DFT results

| Formula | Space group | Case | measured | Theory | Remark | Result |
|---|---|---|---|---|---|---|
| H-type lanthanum pyrosilicate | - | +1.5% uniaxial strain along [010] | - | HSE | - | theoretical smallest direct gap 6.807 eV |
| SiHCl$_{3}$ | P6$_{3}$, hexagonal | at 2 GPa | - | GLLB-SC | - | theoretical smallest direct gap 9.489 eV |
| Bi2O2Se | I4/mmm | - | - | TASK | - | theoretical band gap 1.4 eV |
| Au2Ag3NiIn2 | Amm2 | - | - | MACE-MPA-0 (machine-learned potential) | - | shear modulus (Hill average) 23.53 GPa; Young's modulus (Hill average) 65.17 GPa; Poisson's ratio (Hill average) 0.385; longitudinal speed of sound in a polycrystal 3.291 km/s; transverse speed of sound in a polycrystal 1.423 km/s; elastic Debye temperature 182.7 K |
| ScPt$_{5}$Sb | P4/mmm, tetragonal | - | - | r²SCAN | - | volume 17 Å³/atom |
| NaScAg$_{2}$Cl$_{6}$ | R3, rhombohedral | at 3 GPa | - | HSE | - | theoretical smallest direct gap 4.613 eV |
| FeCo15Ni4 | P4/mmm | at 2.5 GPa | - | MEAM (force field) | - | volume 11 Å³/atom |
| Li$_{2}$NiBr$_{5}$ | Cm, monoclinic | +1.6% biaxial strain in the (010) plane | - | PET-OMat-S (machine-learned potential) | - | volume 27 Å³/atom |
| MgHg$_{3}$STe$_{3}$ | R3m, rhombohedral | - | - | GGA-PBEsol | - | lowest optical phonon at the zone centre (negative if imaginary) 15.27 cm⁻¹ |
| Ag$_{3}$Rh$_{3}$Cu$_{6}$Al$_{4}$ | Cm, monoclinic | - | - | HSE | doubtful: it includes the strain energy of another functional's geometry | energy of formation -0.3 eV/atom |
| RbLiAg$_{2}$Se$_{2}$ | C2/m, monoclinic | - | - | HISS+SOC | - | theoretical smallest direct gap 3.460 eV; hole mass (harmonic mean over directions) 0.798 m_e |
| BaVMnP$_{2}$ | I-4m2, tetragonal | - | - | PBEsol+DMFT | - | largest lasting moment of a d shell in the paramagnet 1.856 μB; largest instantaneous moment of a d shell 2.576 μB |
| NiSbSn | R-3m | -1.5% biaxial strain in the (0001) plane | - | HSE | - | theoretical band gap 0.0 eV |
| L12 FePd$_{3}$ | - | at 2.5 GPa | FePd3 (ordered AuCu3 type, Pm-3m) at ambient pressure: ordered moment = 2.73 μB (for Fe) | DFT-LDA | - | density of states within about 0.2 eV of the Fermi level 1.133 states/eV per atom; spin polarisation near the Fermi level -55.55 %; largest spin moment on one atom 3.111 μB |
| ZrSO | Pnma, orthorhombic | - | - | rVV10 | - | energy of formation -2.6 eV/atom |
| Co$_{3}$PdNi$_{2}$ | P3m1, trigonal | - | - | MACE-MPA-0 (machine-learned potential) | without LO-TO splitting | top optical phonon 257 cm-1 |
| MgLuNi$_{2}$P$_{2}$ | P-3m1, trigonal | on the lattice of MgLaNi2P2 | - | HSE12s | - | theoretical band gap 0.0 eV |
| corundum-type gallium sesquioxide | - | +1.5% shear strain between [0001] and [11-20] | - | r²SCAN | - | energy relative to the unstrained cell 0.623 meV/atom; shear stress 1.321 GPa |
| ZrVGe | I4/mmm | - | - | MACE-MPA-0 (machine-learned potential) | - | energy of formation -0.7 eV/atom |
| SnC (tin monocarbide) | P6$_{3}$mc, hexagonal | +1.6% uniaxial strain along [11-20] | - | TPSS | - | theoretical band gap 0.6 eV |
| Ni$_{3}$S$_{4}$ (trinickel tetrasulfide) | Fd-3m, cubic | - | - | GGA-PBEsol | - | density of states within about 0.4 eV of the Fermi level 0.612 states/eV per atom |
| MgTiN2 | I-42d | - | - | HSE | - | mean electron mass 0.79 m_e |
| La$_{3}$GeN$_{2}$ | I4/mmm, tetragonal | - | - | r²SCAN | - | density of states within about 0.2 eV of the Fermi level 0.573 states/eV per atom |
| RbKHgSb | P-6m2, hexagonal | - | - | WC | doubtful: it includes the strain energy of another functional's geometry | energy of formation -0.3 eV/atom |
| chalcopyrite silver indium disulfide | - | -1% uniaxial strain along [110] | - | GGA-PBEsol | doubtful: the gap is so narrow that the bands may be inverted | hole mass (harmonic mean over directions) 0.148 m_e |
| Nb5B6 | Cmmm | -0.5% biaxial strain in the (001) plane | - | r²SCAN | - | lattice constant a 3.138 Å; lattice constant b 22.68 Å; lattice constant c 3.315 Å; density 7.453 g/cm³; mean distance to the nearest neighbour 2.092 Å; shortest distance from Nb to its first shell of neighbours 2.368 Å |
| MgCePd2P2 | P-3m1 | - | - | r²SCAN+rVV10 | - | energy of formation -1.0 eV/atom |
| ordered Ta$_{0.5}$Nb$_{0.5}$W$_{3}$ | Cmmm, orthorhombic | - | - | r²SCAN | - | density of states within about 0.4 eV of the Fermi level 0.386 states/eV per atom; energy relative to the P4/mmm order 0.028 meV/atom |
| Y$_{3}$Ni$_{2}$MnAl$_{3}$ | P-62m, hexagonal | spins up-up-down | - | WC | doubtful | energy relative to the parallel start -16.30 meV per Mn atom |
| BeHg$_{2}$SeTe$_{2}$ | Imm2, orthorhombic | - | - | HSE | doubtful | hole mass (harmonic mean over directions) 0.171 m_e |
| ilmenite-type zinc tin trioxide | R-3, rhombohedral | - | - | SevenNet-0 (machine-learned potential) | - | volume 12 Å³/atom |
| Ba$_{4}$Zr$_{4}$O$_{11}$ | Amm2, orthorhombic | - | - | GGA-PBEsol | - | energy of formation -3.3 eV/atom |